Within r2SCAN+rVV10, hexagonal Y2Ge (P-62m) is found to have a volume per atom of 25.6 Å^3/atom.

Within r2SCAN+rVV10, orthorhombic Na2Mg3F8 (Cmcm) is found to have a volume per atom of 11.4 Å^3/atom.

BiScO4 (P2/c) was studied in r2SCAN+rVV10, where its volume per atom equals 12.5 Å^3/atom.

ZnInSbSe (R3m) was studied in r2SCAN+rVV10, where its volume per atom equals 28.9 Å^3/atom.

Within r2SCAN meta-GGA, Ti2Ni-type Hf2Co is found to have a volume per atom of 17.8 Å^3/atom.

trigonal Sc2WO6 (P321) was studied in r2SCAN meta-GGA, where its volume per atom equals 11.7 Å^3/atom.

hexagonal SbCl5 (antimony(V) chloride) (P6_3/mmc) was studied in rev-vdW-DF2, where its volume per atom equals 31.2 Å^3/atom. Experiment gives it a volume of 31.50 Å³/atom (diffraction).

Sc5Ir4Si10 (P4/mbm) was studied in r2SCAN meta-GGA, where its volume per atom equals 16.4 Å^3/atom.

trigonal LaGaGeH (P3m1) was studied in r2SCAN+rVV10, where its volume per atom equals 17.9 Å^3/atom.

rhombohedral CaCN2 (calcium carbodiimide) (R-3m) was studied in r2SCAN meta-GGA, where its volume per atom equals 14.5 Å^3/atom. Measurements on CaCN2 (R-3m) find a volume of 14.54 Å³/atom (diffraction).

orthorhombic PtAl5 (Cmmm) was studied in r2SCAN meta-GGA, where its volume per atom equals 15.3 Å^3/atom.

Within r2SCAN meta-GGA, Y4CdIn3 (P4/mmm) is found to have a volume per atom of 26.4 Å^3/atom.